Calculated properties

1. ordered W0.25Mo0.75SSe (P3m1), biaxial ε_∥ = +2%, (0001) plane: r²SCAN+D3(BJ) length of lattice vector a 3.299 Å, unit-cell parameter c 25.15 Å, density 6.415 g/cm³, mean NN distance 2.471 Å, distance from molybdenum to the closest atom in its first coordination shell 2.424 Å, distance from molybdenum to the furthest atom in its first coordination sphere 2.534 Å
2. titanium(II) selenide (TiSe) (Pnma), +1.6% uniaxial deformation along [100]: GGA-PBEsol length of lattice vector a 6.504 Å, unit-cell edge length b 3.394 Å, unit-cell parameter c 6.123 Å, density 6.233 g/cm³, mean NN distance 2.521 Å, distance from selenium to the closest atom in its first coordination shell 2.521 Å [lab value: TiSe (Pnma): a = 6.462, b = 3.494, c = 6.222 Å (X-ray diffraction, on the paper's own axes)]
3. D023 zirconium trialuminide, under an applied pressure of 10 GPa: r²SCAN length of lattice vector a 3.900 Å, unit-cell parameter c 16.74 Å, density 4.491 g/cm³, mean NN distance 2.758 Å, distance from zirconium to the closest atom in its first coordination shell 2.759 Å, distance from zirconium to the furthest atom in its first coordination sphere 2.935 Å [lab value: ZrAl3 (tetragonal, I4/mmm) at ambient pressure: density 4.1 g/cm³; ZrAl3 (I4/mmm) at ambient pressure: a = 4.014, c = 17.315 Å (powder X-ray diffraction)]
4. Cr4Ir7Si6 (Im-3m): GGA-PBE length of lattice vector a 7.874 Å
5. NbSn2S3Se3 (P3m1), -1.5% biaxial strain in the (0001) plane: PBE+D3(BJ) length of lattice vector a 3.569 Å, unit-cell parameter c 17.82 Å, density 5.604 g/cm³, mean NN distance 2.589 Å, distance from tin to the closest atom in its first coordination shell 2.557 Å, distance from tin to the furthest atom in its first coordination sphere 2.653 Å
6. GdPdIn4 (P21/m): PBE+U length of lattice vector a 4.526 Å, unit-cell edge length b 7.524 Å, unit-cell parameter c 8.683 Å, angle between the a and c axes of the conventional cell 104.7 °
7. HfZrMoN3 (P3m1), biaxial ε_∥ = +2.4%, (0001) plane: LDA length of lattice vector a 3.103 Å, unit-cell parameter c 15.92 Å, density 10.20 g/cm³, mean NN distance 2.205 Å, distance from zirconium to the closest atom in its first coordination shell 2.243 Å, distance from zirconium to the furthest atom in its first coordination sphere 2.301 Å
8. WMo2N3 (P-6m2), biaxial ε_∥ = +2%, (11-20) plane: r²SCAN length of lattice vector a 2.882 Å, unit-cell parameter c 17.49 Å, density 11.22 g/cm³, mean NN distance 2.186 Å, distance from molybdenum to the closest atom in its first coordination shell 2.180 Å, distance from molybdenum to the furthest atom in its first coordination sphere 2.238 Å
9. Pd8Pb3Si (P-6m2), under an applied pressure of 8 GPa: r²SCAN length of lattice vector a 4.472 Å, unit-cell parameter c 11.36 Å, density 12.67 g/cm³, mean NN distance 2.598 Å, distance from lead to the closest atom in its first coordination shell 2.582 Å, distance from lead to the furthest atom in its first coordination sphere 3.032 Å
10. ordered InP0.2Sb0.8 (R3m): GGA-PBE length of lattice vector a 4.601 Å, unit-cell parameter c 56.38 Å, density 5.263 g/cm³, mean NN distance 2.782 Å, distance from phosphorus to the closest atom in its first coordination shell 2.591 Å, distance from phosphorus to the furthest atom in its first coordination sphere 2.744 Å
11. As4NI (P3m1): rev-vdW-DF2 length of lattice vector a 3.521 Å, density 5.717 g/cm³, mean NN distance 2.507 Å
12. rhombohedral lanthanum aluminum oxide: GGA-PBEsol length of lattice vector a 5.353 Å, unit-cell parameter c 13.04 Å, density 6.583 g/cm³, mean NN distance 2.016 Å, minimum nearest-neighbour distance for Al 1.899 Å [lab value: a = 3.792 Å (pseudocubic, 298 K, pseudocubic cell), density 6.51 g/cm³ (pseudocubic perovskite, single crystal, 298 K)]
13. WC-type molybdenum monophosphide: GGA-PBE length of lattice vector a 3.241 Å, unit-cell parameter c 3.194 Å, density 7.251 g/cm³, mean NN distance 2.460 Å, distance from molybdenum to the closest atom in its first coordination shell 2.460 Å, distance from molybdenum to the furthest atom in its first coordination sphere 2.460 Å [lab value: a = 3.223, c = 3.191 Å (WC type), density 7.34 g/cm³ (hexagonal, 298 K)]
14. Zr2TiSSe5 (Cm), under an applied pressure of 1 GPa: r²SCAN+D3(BJ) length of lattice vector a 13.55 Å, unit-cell edge length b 3.673 Å, unit-cell parameter c 8.693 Å, density 5.228 g/cm³, mean NN distance 2.570 Å, distance from selenium to the closest atom in its first coordination shell 2.569 Å
15. Na6Li2CrO6 (R-3): PBE+U length of lattice vector a 6.182 Å, unit-cell parameter c 16.04 Å
16. ordered Sc0.875In0.125N (P2/m), under an applied pressure of 12 GPa: GGA-PBE length of lattice vector a 5.462 Å, unit-cell edge length b 3.159 Å, unit-cell parameter c 10.44 Å, density 5.066 g/cm³, mean NN distance 2.210 Å, distance from scandium to the closest atom in its first coordination shell 2.178 Å
17. protoenstatite (magnesium metasilicate), biaxial ε_∥ = +2.4%, (001) plane: LDA length of lattice vector a 9.430 Å, unit-cell edge length b 8.827 Å, unit-cell parameter c 5.207 Å, density 3.077 g/cm³, mean NN distance 1.702 Å, distance from silicon to the closest atom in its first coordination shell 1.603 Å [lab value: MgSiO3 (Pbcn): a = 9.257, b = 8.739, c = 5.319 Å (298 K, diffraction, on the paper's own axes); unstrained MgSiO3 (protoenstatite, Pbcn): density 3.1 g/cm³ (293 K)]
18. Mg2VGaO5 (Cc): PBE+U length of lattice vector a 14.85 Å, unit-cell edge length b 5.381 Å, unit-cell parameter c 5.361 Å, angle between the a and c axes of the conventional cell 110.8 °
19. WMo3S6Se2 (Cm): r²SCAN+D3(BJ) length of lattice vector a 25.64 Å, unit-cell edge length b 3.201 Å, unit-cell parameter c 5.541 Å, density 6.135 g/cm³, mean NN distance 2.420 Å, angle between the a and c axes of the conventional cell 102.0 °
20. spinel iron thiochromite: GGA-PBE (remark: not the ground state) length of lattice vector a 9.992 Å, density 3.837 g/cm³, mean NN distance 2.341 Å, distance from sulfur to the closest atom in its first coordination shell 2.311 Å, distance from sulfur to the furthest atom in its first coordination sphere 2.416 Å [lab value: a = 9.998 Å (spinel), density 3.866 g/cm³ (daubréelite, X-ray density)]
21. SnReO5 (I4mm), under an applied pressure of 1.5 GPa: GGA-PBE length of lattice vector a 5.457 Å, unit-cell parameter c 8.314 Å, density 5.163 g/cm³, mean NN distance 1.857 Å, average Re-site bond length (5 nearest neighbors) 1.831 Å
22. alpha-germanium(II) selenide (Pnma), biaxial ε_∥ = -2.4%, (100) plane: rev-vdW-DF2 length of lattice vector a 11.09 Å, unit-cell edge length b 3.798 Å, unit-cell parameter c 4.276 Å, density 5.593 g/cm³, mean NN distance 2.588 Å, ε_zz (z normal to the (100) plane) 0.773 % [lab value: GeSe (orthorhombic layered alpha phase, Pnma): a = 10.84 Å (powder, Pnma setting, X-ray diffraction reference card, on the paper's own axes); unstrained GeSe (orthorhombic, Pnma): density 5.6 g/cm³ (298 K)]
23. lithium calcium germanate (Li2CaGeO4) (I-42m), biaxial ε_∥ = -1%, (001) plane: GGA-PBEsol length of lattice vector a 5.075 Å, unit-cell parameter c 6.672 Å, density 3.684 g/cm³, mean NN distance 1.885 Å, distance from oxygen to the closest atom in its first coordination shell 1.769 Å, distance from oxygen to the furthest atom in its first coordination sphere 1.947 Å [lab value: unstrained Li2CaGeO4 (I-42m): a = 5.141, c = 6.595 Å (diffraction)]
24. NaSrP (P-62m): GGA-PBE length of lattice vector a 7.699 Å, unit-cell parameter c 4.497 Å, density 3.055 g/cm³, mean NN distance 3.022 Å, distance from sodium to the closest atom in its first coordination shell 2.920 Å, distance from sodium to the furthest atom in its first coordination sphere 3.570 Å